| formula | space group | system | method | remark | result | experimental value |
|---|---|---|---|---|---|---|
| CaS3 | Aea2, #41 | - | HSE | - | lowest ω_opt(Γ) (< 0 if imaginary) -51.50 cm⁻¹ | - |
| α-Sr2VO4 | - | +3% biaxial strain in the (001) plane, other dimensions held | GGA-PBEsol | without LO-TO splitting | highest Γ-point phonon frequency 516 cm⁻¹ | unstrained Sr2VO4 (I4/mmm): highest zone-centre phonon 605 cm⁻¹ (polycrystal, 280 K, Lorentz fit to infrared reflectivity) |
| Li2VI3F | Immm, #71 | - | PET-OMat-S (machine-learned potential) | without LO-TO splitting | highest Γ-point phonon frequency 469 cm⁻¹ | - |
| Pt3AuZn2 | P4/mmm, #123 | - | HISS | - | calculated band gap 0.00 eV | - |
| ZrTi2AgN | P4/mmm | -1% uniaxial strain along [110] | r²SCAN | - | mean atomic volume 15.3 Å^3/atom | - |
| InPS4 | I-4, #82 | - | PBEsol+D3(BJ) | - | calculated band gap 2.32 eV | band gap 3.44 eV |
| Cu3VSe3Te | R3m, #160 | - | OFR2 | - | calculated band gap 0.79 eV | - |
| Cd3ZnO4 | P-43m | +0.5% biaxial strain in the (110) plane | GGA-PBEsol | - | lowest ω_opt(Γ) (< 0 if imaginary) 72.95 cm⁻¹ | - |
| LaLuNb2O8 | Cm, #8 | - | HISS | - | calculated band gap 5.08 eV | - |
| WFe3Si2 | P4/mmm, #123 | +1.5% uniaxial strain along [100] | HSE | - | calculated band gap 0.00 eV | - |
| Si3O4 | Pbam, #55 | - | r²SCAN | - | electronic density of states near the Fermi level (within about 0.4 eV) 0.076 states/eV per atom | - |
| InB3P3As | P3m1, #156 | - | PET-MAD-S 1.6 (machine-learned potential) | - | lowest ω_opt(Γ) (< 0 if imaginary) 29.03 cm⁻¹ | - |
| LiThNSe | R-3m, #166 | - | GGA-PBEsol | - | bulk modulus 83 GPa | - |
| Ti3Cu4 | I4/mmm | +1% biaxial strain in the (001) plane | EAM (force field) | - | lowest ω_opt(Γ) (< 0 if imaginary) 98.99 cm⁻¹ | - |
| Sn7Si5C2 | R3m | - | optB88-vdW | - | mean atomic volume 24.7 Å^3/atom | - |
| KN3 | P4/mmm | - | PET-OMat-S (machine-learned potential) | - | mean atomic volume 18.3 Å^3/atom | KN3 (I4/mcm): volume 16.62 Å³/atom (diffraction) |